Computed values

| formula | space group | case | observed | functional | remark | result |
|---|---|---|---|---|---|---|
| PtGeSe | Pca21 | - | - | DFT-r2SCAN | - | magnetic moment per atom 0.0 μB/atom |
| MoMgBa2O6 | Fm-3m | - | - | an independent-particle absorption spectrum (r2SCAN, shifted to HSE06's gap) | - | birefringence value (Δn) at λ = 589 nm 0.000; n at 589 nm 2.29; calculated absorption onset relative to the band gap 0.32 eV |
| LiZr2TcIn2 | P4/mmm | - | - | DFT-PBEsol | - | magnetic moment per atom 0.0 μB/atom |
| B2 RuTa | - | - | - | r2SCAN, from the Fermi surface | - | direction-averaged plasma frequency 6.41 eV |
| ScOI | C2/m | - | - | r2SCAN+D4 | - | lowest optical phonon frequency at Γ 23 cm^-1; highest zone-centre vibrational frequency including the LO shift 616 cm^-1 |
| ZrO2 | Pbcn | window: 700 1400 | ZrO2 (monoclinic, P21/c): highest zone-centre phonon 753 cm⁻¹ (powder, Raman spectroscopy) | vdW-DF3-opt2 | - | phonon frequency ω of the strongest Raman-active mode with 700 < ω < 1400 cm⁻¹ 753 cm^-1; frequency of the highest optical mode at q = 0 neglecting LO–TO splitting 753 cm^-1 |
| TlAg2Ba | P63/mmc | - | - | DFT-r2SCAN | - | magnetic moment per atom 0.0 μB/atom |
| OsTiB | P-62m | - | - | DFT-r2SCAN | - | magnetic moment per atom 0.0 μB/atom |
| MgBr2 | Ibam | - | - | r2SCAN+rVV10 | - | magnetic moment per atom 0.0 μB/atom |
| LuGaAl2 | P4/mmm | - | - | DFT-r2SCAN | - | r2SCAN resistivity of a square wire of width 8 nm at 300 K 23.4 uOhm cm |
| TiBaS3 | Pnma | - | - | DFT-r2SCAN | - | magnetic moment per atom 0.0 μB/atom |
| CrVSi4 | F222 | - | - | DFT-r2SCAN | - | volume 12 Å3/atom |
| beta-HfSrS3 | - | - | - | r2SCAN with independent particles and HSE06's gap, where absorption reaches 1 per μm | 0.98 eV above the gap | photon energy at α = 1 × 10⁴ cm⁻¹ 2.50 eV |
| ordered Ga0.2Al0.8As | Imm2 | - | - | r2SCAN+rVV10 | - | ρ 4.04 g/cm3; energy relative to competing phases 2 meV atom⁻¹; energy of cohesion 3.90 eV atom⁻¹ |
| ottemannite Sn2S3 | Pnma | - | volume 23.34 Å³/atom (diffraction) | HSE06+D3 | - | volume 22 Å3/atom |
| NaNO | P-1 | - | NaNO (phase not stated): density 2.47 g/cm³ | DFT-r2SCAN | - | ρ 2.54 g/cm3; energy relative to competing phases 93 meV atom⁻¹; energy of cohesion 3.70 eV atom⁻¹ |